Simulation summary

hcp Li in P63/mmc, -1.5% uniaxial strain along [0001]
functional: PBEsol
remark: doubtful: the k-mesh, or the interpolation on it, may be too coarse
lattice parameter a: 3.042 Å
length of lattice vector c: 5.001 Å
mean nearest-neighbour (NN) spacing: 3.042 Å
shortest Li–neighbor distance in the first coordination shell: 3.042 Å
d_max from Li to its first coordination shell: 3.056 Å
mean transverse strain ε_trans: 0.314 %
lab value: unstrained Li (alpha, hcp (Mg type), P63/mmc): a = 3.111 Å (below 72 K)

tetragonal W-Mo-Pt compound WMo2Pt in P4/mmm, #123
functional: PBEsol
lattice parameter a: 3.913 Å
length of lattice vector c: 3.970 Å
ρ_calc: 15.59 g/cm3
mean nearest-neighbour (NN) spacing: 2.767 Å

MoSi2-type OsAl2, biaxially strained by +0.5% in the (110) plane
functional: PBEsol
lattice parameter a: 3.160 Å
length of lattice vector c: 8.329 Å
ρ_calc: 9.751 g/cm3
mean nearest-neighbour (NN) spacing: 2.600 Å
shortest Os–neighbor distance in the first coordination shell: 2.600 Å
d_max from Os to its first coordination shell: 3.160 Å
lab value: unstrained OsAl2 (MoSi2 type, I4/mmm): a = 3.162, c = 8.302 Å

zinc-blende GaAs in F-43m
functional: PBEsol
lattice parameter a: 5.661 Å
ρ_calc: 5.295 g/cm3
mean nearest-neighbour (NN) spacing: 2.451 Å
shortest Ga–neighbor distance in the first coordination shell: 2.451 Å
d_max from Ga to its first coordination shell: 2.451 Å
lab value: a = 5.653 Å (zincblende, table headed low temperature), density = 5.32 g/cm³ (cubic, 298 K)

wurtzite Si0.5Ge0.5
functional: r2SCAN
lattice parameter a: 3.903 Å
length of lattice vector c: 6.453 Å
ρ_calc: 3.929 g/cm3
mean nearest-neighbour (NN) spacing: 2.396 Å

CsCl-type TiRu
functional: PBEsol
lattice parameter a: 3.046 Å
ρ_calc: 8.755 g/cm3
mean nearest-neighbour (NN) spacing: 2.638 Å
lab value: a = 3.06 Å (CsCl type)

rock salt scandium arsenide, under 10 GPa pressure
functional: PBEsol
lattice parameter a: 5.256 Å
ρ_calc: 5.483 g/cm3
mean nearest-neighbour (NN) spacing: 2.628 Å
shortest As–neighbor distance in the first coordination shell: 2.628 Å
d_max from As to its first coordination shell: 2.628 Å
volumetric change: -8.629 %
lab value: ScAs (NaCl type, Fm-3m) at ambient pressure: a = 5.464 Å (298 K)

tetragonal CdAs2 (cadmium diarsenide) in I4122, #98, under 1 GPa pressure
functional: PBEsol
lattice parameter a: 7.882 Å
length of lattice vector c: 4.662 Å
ρ_calc: 6.014 g/cm3
mean nearest-neighbour (NN) spacing: 2.524 Å
shortest Cd–neighbor distance in the first coordination shell: 2.672 Å
d_max from Cd to its first coordination shell: 2.672 Å
lab value: CdAs2 (tetragonal, I4122) at ambient pressure: a = 7.954, c = 4.678 Å (300 K), density = 5.64 g/cm³

GaBP2 in P3m1, +1.2% biaxial strain in the (0001) plane
functional: PBEsol
lattice parameter a: 3.530 Å
length of lattice vector c: 5.889 Å
ρ_calc: 3.723 g/cm3
mean nearest-neighbour (NN) spacing: 2.084 Å
shortest P–neighbor distance in the first coordination shell: 1.976 Å
d_max from P to its first coordination shell: 2.336 Å

fluorite-type AuGa2
functional: PBEsol
lattice parameter a: 6.085 Å
ρ_calc: 9.915 g/cm3
mean nearest-neighbour (NN) spacing: 2.635 Å
shortest Ga–neighbor distance in the first coordination shell: 2.635 Å
d_max from Ga to its first coordination shell: 2.635 Å
lab value: a = 6.075 Å (fluorite type)

B1 barium monoxide, under 6 GPa pressure
functional: PBEsol
lattice parameter a: 5.370 Å
ρ_calc: 6.578 g/cm3
mean nearest-neighbour (NN) spacing: 2.685 Å
shortest Ba–neighbor distance in the first coordination shell: 2.685 Å
d_max from Ba to its first coordination shell: 2.685 Å
volumetric change: -6.383 %
lab value: BaO (NaCl type, Fm-3m) at ambient pressure: a = 5.539 Å (298 K); BaO (cubic, Fm-3m) at ambient pressure: density = 5.992 g/cm³ (single crystal, 298 K)

K2Te in Fm-3m
functional: PBEsol
lattice parameter a: 8.063 Å
ρ_calc: 2.607 g/cm3
mean nearest-neighbour (NN) spacing: 3.492 Å
lab value: a = 8.168 Å (antifluorite), density = 2.52 g/cm³ (fluorite, pycnometric)

O3-NaRhO2 in R-3m, #166
functional: PBEsol
lattice parameter a: 3.126 Å
length of lattice vector c: 15.28 Å
ρ_calc: 6.083 g/cm3
mean nearest-neighbour (NN) spacing: 2.142 Å
shortest O–neighbor distance in the first coordination shell: 2.063 Å
d_max from O to its first coordination shell: 2.063 Å
lab value: a = 3.097, c = 15.527 Å (diffraction)

rock salt strontium telluride, under 0.5 GPa pressure
functional: PBEsol
lattice parameter a: 6.570 Å
ρ_calc: 5.040 g/cm3
mean nearest-neighbour (NN) spacing: 3.285 Å
shortest Te–neighbor distance in the first coordination shell: 3.285 Å
d_max from Te to its first coordination shell: 3.285 Å
volumetric change: -1.336 %
lab value: SrTe (cF8, Fm-3m) at ambient pressure: a = 6.66 Å; SrTe (rock-salt, Fm-3m) at ambient pressure: density = 4.83 g/cm³

AlB2-type TiB2 in P6/mmm, -1.2% uniaxial strain along [1-100]
functional: PBEsol
lattice parameter a: 2.991 Å
length of lattice vector c: 3.193 Å
ρ_calc: 4.635 g/cm3
mean nearest-neighbour (NN) spacing: 1.932 Å
shortest Ti–neighbor distance in the first coordination shell: 2.346 Å
d_max from Ti to its first coordination shell: 2.361 Å
lab value: unstrained TiB2 (P6/mmm): a = 3.03, c = 3.23 Å, density = 4.5 g/cm³ (pore-free)

rhombohedral C2 Hf1 Si1 in R3m, #160, biaxially strained by +1.2% in the (0001) plane
functional: r2SCAN
lattice parameter a: 3.339 Å
length of lattice vector c: 16.57 Å
ρ_calc: 7.180 g/cm3
mean nearest-neighbour (NN) spacing: 1.972 Å
shortest Hf–neighbor distance in the first coordination shell: 2.106 Å
d_max from Hf to its first coordination shell: 2.207 Å

hexagonal lanthanum(III) chloride, biaxially strained by -3% in the (0001) plane
functional: PBEsol
lattice parameter a: 7.204 Å
length of lattice vector c: 4.425 Å
ρ_calc: 4.095 g/cm3
mean nearest-neighbour (NN) spacing: 2.861 Å
shortest Cl–neighbor distance in the first coordination shell: 2.861 Å
d_max from Cl to its first coordination shell: 2.934 Å
lab value: unstrained LaCl3 (P63/m): density = 3.86 g/cm³ (single crystal); unstrained LaCl3 (hexagonal, P63/m): a = 7.483, c = 4.364 Å

Mo in Im-3m, at 2.5 GPa
functional: PBEsol
lattice parameter a: 3.120 Å
ρ_calc: 10.49 g/cm3
mean nearest-neighbour (NN) spacing: 2.702 Å
shortest Mo–neighbor distance in the first coordination shell: 2.702 Å
d_max from Mo to its first coordination shell: 2.702 Å
volumetric change: -0.868 %
lab value: Mo (Im-3m) at ambient pressure: a = 3.15 Å; Mo (cubic, Im-3m) at ambient pressure: density = 10.2 g/cm³

rhombohedral ordered Ga0.5Al0.5N in R3m, #160
functional: PBEsol
lattice parameter a: 3.138 Å
length of lattice vector c: 15.37 Å
ρ_calc: 4.741 g/cm3
mean nearest-neighbour (NN) spacing: 1.905 Å
shortest Al–neighbor distance in the first coordination shell: 1.889 Å
d_max from Al to its first coordination shell: 1.908 Å

NaCl-type strontia, biaxially strained by +0.5% in the (111) plane
functional: PBEsol
lattice parameter a: 5.145 Å
ρ_calc: 5.052 g/cm3
mean nearest-neighbour (NN) spacing: 2.573 Å
shortest O–neighbor distance in the first coordination shell: 2.573 Å
d_max from O to its first coordination shell: 2.573 Å
perpendicular strain ε⊥ along the (111) normal: -0.337 %
lab value: unstrained SrO (rock salt, Fm-3m): a = 5.15 Å; unstrained SrO (rock-salt, Fm-3m): density = 5.1 g/cm³

ThCr2Si2-type BaCu2S2, biaxially strained by +1.5% in the (001) plane
functional: PBEsol
lattice parameter a: 3.897 Å
length of lattice vector c: 12.26 Å
ρ_calc: 5.860 g/cm3
mean nearest-neighbour (NN) spacing: 2.546 Å
shortest Ba–neighbor distance in the first coordination shell: 3.245 Å
d_max from Ba to its first coordination shell: 3.245 Å
lab value: unstrained BaCu2S2 (I4/mmm): a = 3.91 Å

epsilon-FeSi in P213, at 3 GPa
functional: PBEsol
lattice parameter a: 4.388 Å
ρ_calc: 6.597 g/cm3
mean nearest-neighbour (NN) spacing: 2.253 Å
shortest Fe–neighbor distance in the first coordination shell: 2.253 Å
d_max from Fe to its first coordination shell: 2.692 Å
volumetric change: -1.202 %
lab value: FeSi (P213) at ambient pressure: a = 4.482 Å, density = 6.1 g/cm³ (300 K)

tetragonal CaNi2Si2 (calcium nickel silicide) in I4/mmm, #139
functional: PBEsol
lattice parameter a: 3.948 Å
length of lattice vector c: 9.579 Å
ρ_calc: 4.752 g/cm3
mean nearest-neighbour (NN) spacing: 2.438 Å
lab value: a = 3.987, c = 9.672 Å (diffraction)

IrRhAl2 in P3m1
functional: PBEsol
lattice parameter a: 2.807 Å
length of lattice vector c: 8.397 Å
ρ_calc: 10.12 g/cm3
mean nearest-neighbour (NN) spacing: 2.496 Å

cubic NbO (niobium monoxide) in Pm-3m, #221, under 6 GPa pressure
functional: PBEsol
lattice parameter a: 4.158 Å
ρ_calc: 7.546 g/cm3
mean nearest-neighbour (NN) spacing: 2.079 Å
shortest O–neighbor distance in the first coordination shell: 2.079 Å
d_max from O to its first coordination shell: 2.079 Å
volumetric change: -2.152 %
lab value: NbO (Pm-3m) at ambient pressure: density = 7.3 g/cm³ (X-ray); NbO (cubic, Pm-3m) at ambient pressure: a = 4.211 Å

cubic Na2O (disodium oxide) in Fm-3m, #225
functional: PBEsol
lattice parameter a: 5.540 Å
ρ_calc: 2.421 g/cm3
mean nearest-neighbour (NN) spacing: 2.399 Å
lab value: a = 5.55 Å (fluorite, X-ray diffraction), density = 2.36 g/cm³

hexagonal Sc-Al compound Sc2Al in P63/mmc, #194
functional: PBEsol
lattice parameter a: 4.850 Å
length of lattice vector c: 6.088 Å
ρ_calc: 3.130 g/cm3
mean nearest-neighbour (NN) spacing: 2.881 Å
lab value: a = 4.888, c = 6.166 Å (Ni2In type, powder, X-ray diffraction)

IrCuAl2 in P4/mmm
functional: r2SCAN
lattice parameter a: 2.965 Å
length of lattice vector c: 5.990 Å
ρ_calc: 9.764 g/cm3
mean nearest-neighbour (NN) spacing: 2.569 Å

tetragonal Al1 B1 P2 in P-4m2, #115, biaxially strained by -2.25% in the (110) plane
functional: PBEsol
lattice parameter a: 3.465 Å
length of lattice vector c: 5.097 Å
ρ_calc: 2.709 g/cm3
mean nearest-neighbour (NN) spacing: 2.093 Å
shortest Al–neighbor distance in the first coordination shell: 2.289 Å
d_max from Al to its first coordination shell: 2.289 Å

fluorite-type LaH2 in Fm-3m
functional: r2SCAN
lattice parameter a: 5.667 Å
ρ_calc: 5.144 g/cm3
mean nearest-neighbour (NN) spacing: 2.454 Å
lab value: a = 5.667 Å (fluorite, X-ray diffraction), density = 5.14 g/cm³ (fcc)

rock salt lead(II) selenide in Fm-3m, #225
functional: PBEsol
lattice parameter a: 6.104 Å
ρ_calc: 8.359 g/cm3
mean nearest-neighbour (NN) spacing: 3.052 Å
mean separation ⟨d⟩ between lead and its 6 closest neighbors: 3.052 Å
lab value: a = 6.147 Å (300 K), density = 8.1 g/cm³ (clausthalite, 288 K)

rock salt NaCl in Fm-3m, #225, under 8 GPa pressure
functional: PBEsol
lattice parameter a: 5.248 Å
ρ_calc: 2.686 g/cm3
mean nearest-neighbour (NN) spacing: 2.624 Å
shortest Na–neighbor distance in the first coordination shell: 2.624 Å
d_max from Na to its first coordination shell: 2.624 Å
volumetric change: -17.22 %
lab value: NaCl (Fm-3m) at ambient pressure: a = 5.639 Å (295 K, diffraction); NaCl (halite, Fm-3m) at ambient pressure: density = 2.16 g/cm³ (298 K)